First-principles data

Formula	Symmetry	System	Method	Remark	Result	measured
Al1 Co2 Si1	Fm3̄m, #225	+0.8% biaxial strain in the (110) plane	vdW-DF2	-	softest optical mode frequency at q = 0 (negative if unstable) 198.1 1/cm	-
Mg1 Se2 Te2 Zn3	P3m1, #156	-2.4% biaxial strain in the (0001) plane	vdW-DF2	-	total energy per atom referenced to zero strain 9.104 meV per atom; ⟨σ∥⟩ (tension positive) -2.078 GPa	-
Cl1 In1 S1	P2₁/m, #11	-	rSCAN	-	calculated lowest direct band-gap energy E_dir 2.663 eV	-
Ga2 Se1 Si1	I4̄2d, #122	-1% biaxial strain in the (100) plane	DFT (r2SCAN)	-	softest optical mode frequency at q = 0 (negative if unstable) 72.75 1/cm; mean high-frequency relative permittivity 11.01; static refractive index n(0) averaged over directions 3.318	-
Pd1 Zn2 Zr3	P4/mmm, #123	-	DFT (PBEsol)	-	near-Fermi-level density of states (DOS, window half-width ≈ 0.4 eV) 0.756 states/eV per atom	-
Ca1 O6 Os1 Ru1	P312, #149	-	evGW0@r2SCAN	-	calculated lowest direct band-gap energy E_dir 0.558 eV	-
Ga2 Y1 Zn2	Fmmm, #69	-	DFT (r2SCAN)	-	unit cell dimension a 5.746 Å; lattice constant b 5.783 Å; unit cell dimension c 10.78 Å; mass density 6.660 g/cm³; mean NN distance 2.582 Å; average distance from Ga to its 4 nearest neighbors 2.538 Å	-
Heusler FeCo₂Sn	-	-	r2SCAN+rVV10	-	net magnetization 1.50 μB/atom	FeCo2Sn (Fm-3m): saturation moment per atom = 1.295 μB (film, 5 K, magnetometry)
Ag2 Au1 F6 Na3	C2/m, #12	+0.8% biaxial strain in the (001) plane	DFT (PBEsol)	without LO-TO splitting	highest optical phonon frequency at Γ 518 1/cm	-
In1 N4 Sc2 Y1	Cmmm, #65	-	hybrid DFT (HSE06)	-	me* 0.34 m₀	-
Be2 Hg1 Te4 Zn1	P3m1, #156	-	DFT (r2SCAN)	without LO-TO splitting	highest optical phonon frequency at Γ 479 1/cm	-
α-tin monosulfide	-	-2.25% biaxial strain in the (001) plane	WC	-	calculated lowest direct band-gap energy E_dir 1.042 eV	unstrained SnS (orthorhombic alpha, Pnma): smallest direct gap = 1.5 eV
Be1 Cd5 Se2 Te4	P3m1, #156	-	DFT (PBEsol)	-	softest optical mode frequency at q = 0 (negative if unstable) 19.73 1/cm; average κL at 300 K 3.113 W/(m K); 300 K lattice thermal conductivity (LTC) transverse to the c axis 3.440 W/(m K); direction-averaged lattice contribution to the thermal conductivity at 300 K with every element isotopically pure 3.160 W/(m K)	-
Al1 As2 Y1	P3m1, #156	-	DFT (r2SCAN)	-	me* 0.14 m₀	-
Ba1 Mg1 Pd2 Zn2	P3̄m1, #164	+1% biaxial strain in the (11-20) plane	hybrid DFT (HSE06)	-	near-Fermi-level density of states (DOS, window half-width ≈ 0.2 eV) 0.341 states/eV per atom; total energy per atom referenced to zero strain 0.956 meV per atom; ⟨σ∥⟩ (tension positive) 0.757 GPa	-
Ni2 S1	Cmcm, #63	-	PBEsol+DMFT	-	largest paramagnetic-state d-shell local moment at long times 0.148 Bohr magnetons; instantaneous d-shell moment (maximum over sites) 1.045 Bohr magnetons; quasiparticle mass enhancement 1.531	-